Simulation summary

Pb2GeSiO8 (C2/m), cell parameters taken from Sn2GeSiO8 by DFT (LDA) -> m_h* (harmonic average over directions) 0.788 mₑ
NaCrO2 (C2/m) by mBJ -> m_h* (harmonic average over directions) 2.969 mₑ, largest on-site spin moment 2.727 μB
Rb2VNbO6 (Fm-3m) by DFT-r2SCAN (remark: doubtful) -> m_h* (harmonic average over directions) 1.427 mₑ
ZrGeSi2O8 (Imm2) by DFT-PBE -> m_h* (harmonic average over directions) 1.688 mₑ
ZrTiO4 (P-4m2) by DFT-PBE (remark: doubtful) -> m_h* (harmonic average over directions) 1.587 mₑ
In4YSc3N8 (P3m1), -3% biaxial strain in the (11-20) plane by DFT-r2SCAN -> m_h* (harmonic average over directions) 1.252 mₑ, energy relative to the unstrained structure 12.91 meV atom⁻¹, average in-plane normal stress (+ tensile, − compressive) -3.915 GPa
La4HfZr2O12 (R-3), under uniaxial strain of +2% in the [11-20] direction, other dimensions fixed by DFT-PBEsol -> m_h* (harmonic average over directions) 1.070 mₑ, energy relative to the unstrained structure 4.661 meV atom⁻¹, tension-positive uniaxial stress 5.854 GPa
NaMnF3 (Pm-3m) by TPSS (remark: doubtful) -> m_h* (harmonic average over directions) 2.879 mₑ
Pb3CdS4 (Pmmm), +2% biaxial (001) strain at constant perpendicular cell length by DFT-PBE (remark: doubtful: the gap is so narrow that the bands may be inverted) -> m_h* (harmonic average over directions) 0.134 mₑ
HfZrO4 (P21/m), uniaxially strained by -0.5% along [100] by DFT (LDA) (remark: doubtful) -> m_h* (harmonic average over directions) 1.806 mₑ
Mo3WS8 (Imm2) by PBE+D3(BJ) -> m_h* (harmonic average over directions) 0.697 mₑ
Ba3Ti2SnO9 (Cmmm) by PBE+U -> m_h* (harmonic average over directions) 1.129 mₑ
GeS (Pnma), cell parameters taken from GeSe by DFT-r2SCAN -> m_h* (harmonic average over directions) 2.722 mₑ; vs expt.: unstrained GeS (orthorhombic layered, Pnma): hole mass 2.44 m_e (along c, 77 K, ARPES)
wurtzite AlP by DFT-PBE -> m_h* (harmonic average over directions) 0.436 mₑ, arithmetic mean of the Voigt and Reuss shear moduli 45.32 GPa, polycrystalline Young's modulus (Hill) 114.9 GPa, C11 149.2 GPa, C12 56.16 GPa
BaSrZr2O6 (I-42m) by DFT-PBE (remark: doubtful) -> m_h* (harmonic average over directions) 1.520 mₑ
Pb2ZrSnO6 (P4/mmm) by DFT-PBE (remark: doubtful) -> m_h* (harmonic average over directions) 1.735 mₑ
ZrSSe, sheet by vdW-DF-C09 -> m_h* (harmonic average over directions) 0.194 mₑ
Li4TiO4 (Cmcm), applied [001]–[010] shear of +6.75% by DFT-PBEsol (remark: doubtful) -> m_h* (harmonic average over directions) 2.323 mₑ
Ge2STe (Cm), +2.4% uniaxial strain along [100] by DFT-PBE (remark: doubtful) -> m_h* (harmonic average over directions) 0.343 mₑ
HfZrSi2Se8 (C222) by DFT-PBEsol (remark: doubtful) -> m_h* (harmonic average over directions) 0.578 mₑ
MgZnO2 (P3m1), ε_biax = -2% in the (10-10) plane by DFT-PBE (remark: doubtful) -> m_h* (harmonic average over directions) 0.765 mₑ
BaCaTi2O6 (Amm2), ε_biax = -1% in the (001) plane by DFT-PBE -> m_h* (harmonic average over directions) 1.357 mₑ, energy relative to the unstrained structure 2.836 meV atom⁻¹, average in-plane normal stress (+ tensile, − compressive) -3.371 GPa
GaSc2BN4 (Pm) by DFT (LDA) -> m_h* (harmonic average over directions) 1.101 mₑ
NaP2BiSe6 (P21) by revPBE+D3(BJ) -> m_h* (harmonic average over directions) 1.341 mₑ